Computed values

When tetragonal Zn4SeTe3 (#121) is calculated with DFT-LDA, the cell volume per atom is 25.7 Å³/atom. When La2Rh (R-3m) (-1.6% biaxial strain in the (0001) plane) is calculated with optB88-vdW, the cell volume per atom is 32.4 Å³/atom. When Mg2Sn2P3As (C2) is calculated with HSE06 hybrid DFT, the cell volume per atom is 25.6 Å³/atom. We ran PET-OMAD-S (machine-learned potential) on rhombohedral In2Ga2AlSb5 (#160) and found that its cell volume per atom is 31.0 Å³/atom. We ran HSE06+D3 on Mg2ClI3 (Pm) and found that its cell volume per atom is 32.7 Å³/atom. When trigonal Ba2CdH6 (#164) is calculated with DFT (PBEsol), the cell volume per atom is 13.9 Å³/atom. We ran HISS on Ni2CuAl (Fmmm) and found that its cell volume per atom is 11.2 Å³/atom. When hexagonal lead(II) telluride (#194) is calculated with GAM, the cell volume per atom is 39.3 Å³/atom. Experiment gives PbTe (Fm-3m) a volume of 33.36 Å³/atom (120 K, diffraction).